Calculated properties

formula	symmetry	system	theory	remark	result	experiment
Pt₃S₂Se₄	No. 12	C2/m order with 44% unlike pairs	PBE+D3(BJ)	-	energy relative to the C2/m order with 50% unlike pairs 1.703 meV/atom	-
K₂TaNbO₆	No. 225	-	MS2	-	energy of formation -2.67 eV per atom	-
half-Heusler TiCoAs	-	at 2.5 GPa	r²SCAN+rVV10	-	lowest optical phonon at the zone centre (negative if imaginary) 264.5 cm⁻¹	-
Nb2CN	P-3m1	P-3m1 order with 25% unlike pairs	PW91	doubtful: it includes the strain energy of another functional's geometry	energy relative to the P-3m1 order with 8% unlike pairs -22.84 meV/atom	-
In₃Al₂P₅	No. 160	-	PBE	-	volume 24.1 Å³ per atom	-
RuCu	P-6m2	-	PBEsol	-	volume 12.7 Å³ per atom	-
nickel oxide	No. 225	-	HSE06	not the ground state; doubtful	largest spin moment on one atom 1.730 μB	ordered moment = 1.81 μB (single crystal, for Ni, spin moment gS, neutron diffraction)
Al₂B₂N₃As	No. 25	-	GW (G0W0 from PBE)	-	computed smallest direct gap 2.052 eV	-
B2 PdTi	No. 221	-	PBE	-	volume 16.0 Å³ per atom	volume = 16.08 Å³/atom (diffraction)
HfSn₃O₈	No. 47	-	PBEsol	-	computed smallest direct gap 1.552 eV	-
YCrAsS	No. 129	-	PBE	-	net moment 0.00 μB per atom	-
Cd3ZnTe2Se2	Pm	-0.75% biaxial strain in the (001) plane	PBEsol	-	hole mass (harmonic mean over directions) 0.157 m_e; energy relative to the unstrained cell 0.856 meV/atom; mean in-plane stress, positive in tension -0.557 GPa	-